Simulation summary

crystal	space group	case	functional	remark	result	lab value
pyrochlore lutetium stannate	-	-	DFT (r2SCAN)	-	lowest q = 0 optical phonon frequency ν_opt (minus sign if imaginary) 52.40 cm⁻¹; mean electronic dielectric constant ε_∞ 4.061; zero-frequency electronic refractive index (directional average) 2.015; birefringence (n_e − n_o) 0.000	-
SrBi2O4	C2/m	+1.5% biaxial strain in the (100) plane, other dimensions held	r2SCAN+D3(BJ)	-	lowest q = 0 optical phonon frequency ν_opt (minus sign if imaginary) 34.16 cm⁻¹	-
Au2 Ge2 La1 Zn1	P-3m1	-	SevenNet-0 (machine-learned potential)	doubtful: it relaxed to a cell whose proportions differ from the given one's by over 8%	lowest q = 0 optical phonon frequency ν_opt (minus sign if imaginary) 28.35 cm⁻¹	-
zircon-type hafnium silicate	-	+4.5% shear strain between [110] and [001]	DFT-PBEsol	-	lowest q = 0 optical phonon frequency ν_opt (minus sign if imaginary) 133.8 cm⁻¹; directionally averaged lattice thermal conductivity κ_L at 300 K 17.50 W/(m K); κ_lat ⊥ c at 300 K 17.05 W/(m K); c-axis phonon thermal conductivity κ_ph at T = 300 K 18.38 W/(m K); orientation-averaged phonon thermal conductivity at 300 K for isotopically pure material 17.59 W/(m K)	unstrained HfSiO4 (I41/amd): thermal conductivity 11 W/(m K) (polycrystal, 295 K), thermal conductivity 13.3 W/(m K) (polycrystal, 97.6% dense, 303 K, laser flash and hot disk)
Al1 B4 N4 P1	R3m	-	DFT (r2SCAN)	-	lowest q = 0 optical phonon frequency ν_opt (minus sign if imaginary) 170.8 cm⁻¹	-
Ba3 O9 Sc4	R-3	-	DFT (r2SCAN)	-	lowest q = 0 optical phonon frequency ν_opt (minus sign if imaginary) 60.99 cm⁻¹; mean electronic dielectric constant ε_∞ 4.326; zero-frequency electronic refractive index (directional average) 2.080; birefringence (n_e − n_o) 0.054	-
Cr3 Ga1	Fm-3m	-	DFT (r2SCAN)	-	lowest q = 0 optical phonon frequency ν_opt (minus sign if imaginary) 181.1 cm⁻¹	-
Ag2 Cs3 I1	P4/mmm	-	SevenNet-l3i5 (machine-learned potential)	-	lowest q = 0 optical phonon frequency ν_opt (minus sign if imaginary) 14.27 cm⁻¹	-
ε-indium monoselenide	P-6m2	+1.12% shear strain between [1-100] and [0001]	DFT (LDA)	-	lowest q = 0 optical phonon frequency ν_opt (minus sign if imaginary) 17.86 cm⁻¹	-
Bi1 K1 O6 Sn2	P4mm	-	hybrid DFT (HSE06)	-	lowest q = 0 optical phonon frequency ν_opt (minus sign if imaginary) -43.73 cm⁻¹	-
Mo3 Se7 Te1 W1	P3m1	at 4.5 GPa	r2SCAN+D3(BJ)	-	lowest q = 0 optical phonon frequency ν_opt (minus sign if imaginary) 24.75 cm⁻¹	-
pyrite-type GeN₂	-	-	DFT-PBEsol	-	lowest q = 0 optical phonon frequency ν_opt (minus sign if imaginary) 217.4 cm⁻¹	-
MgHgS2	P-4m2	-3% uniaxial strain along [100]	DFT (r2SCAN)	-	lowest q = 0 optical phonon frequency ν_opt (minus sign if imaginary) 46.81 cm⁻¹	-
Li4ZnN2	R-3m	-	DFT (LDA)	-	lowest q = 0 optical phonon frequency ν_opt (minus sign if imaginary) 209.4 cm⁻¹	-
Ge5 Sn3	P-4m2	-1.5% biaxial strain in the (110) plane	DFT (r2SCAN)	-	lowest q = 0 optical phonon frequency ν_opt (minus sign if imaginary) 51.25 cm⁻¹	-
Ca1 Se7 Y4	Cm	-	DFT (r2SCAN)	-	lowest q = 0 optical phonon frequency ν_opt (minus sign if imaginary) 26.38 cm⁻¹; mean electronic dielectric constant ε_∞ 6.877; zero-frequency electronic refractive index (directional average) 2.622	-
Au2 La1 Ti1 Zn1	I-4m2	-	DFT-PBEsol	-	lowest q = 0 optical phonon frequency ν_opt (minus sign if imaginary) 77.56 cm⁻¹	-
Al5 As3 Sb2	I-4m2	-	DFT (r2SCAN)	-	lowest q = 0 optical phonon frequency ν_opt (minus sign if imaginary) 59.78 cm⁻¹; directionally averaged lattice thermal conductivity κ_L at 300 K 37.20 W/(m K); κ_lat ⊥ c at 300 K 44.08 W/(m K); orientation-averaged phonon thermal conductivity at 300 K for isotopically pure material 37.79 W/(m K)	-
O2 Pb1 Ti1 Zr1	Cmcm	-	SevenNet-l3i5 (machine-learned potential)	doubtful: it relaxed to a cell whose proportions differ from the given one's by over 8%	lowest q = 0 optical phonon frequency ν_opt (minus sign if imaginary) 51.76 cm⁻¹	-
Fe3Zn	P-6m2	-	DFT (r2SCAN)	-	lowest q = 0 optical phonon frequency ν_opt (minus sign if imaginary) 104.5 cm⁻¹	-
Ni2CuGa	I-4m2	-	DFT-PBEsol	-	lowest q = 0 optical phonon frequency ν_opt (minus sign if imaginary) 182.9 cm⁻¹; phonon-limited basal-plane resistivity at 300 K 8.106 uOhm cm; c-axis resistivity due to electron-phonon scattering at 300 K 4.972 uOhm cm; electron-phonon mass enhancement parameter λ 0.170; mean free path of electrons at 300 K 13.11 nm	-
Mg1 Se2 Zn1	P-4m2	at 4 GPa	DFT-PBEsol	-	lowest q = 0 optical phonon frequency ν_opt (minus sign if imaginary) 59.40 cm⁻¹; directionally averaged lattice thermal conductivity κ_L at 300 K 8.887 W/(m K); κ_lat ⊥ c at 300 K 9.776 W/(m K); c-axis phonon thermal conductivity κ_ph at T = 300 K 7.109 W/(m K); orientation-averaged phonon thermal conductivity at 300 K for isotopically pure material 9.193 W/(m K)	-
HfMnCuRh	F-43m	-	PET-OMat-S (machine-learned potential)	-	lowest q = 0 optical phonon frequency ν_opt (minus sign if imaginary) 114.0 cm⁻¹	-
CuAu-ordered copper aluminum diselenide	P-4m2	+1.6% uniaxial strain along [110]	PET-MAD-S 1.6+D3(BJ) (machine-learned potential)	-	lowest q = 0 optical phonon frequency ν_opt (minus sign if imaginary) 67.34 cm⁻¹	-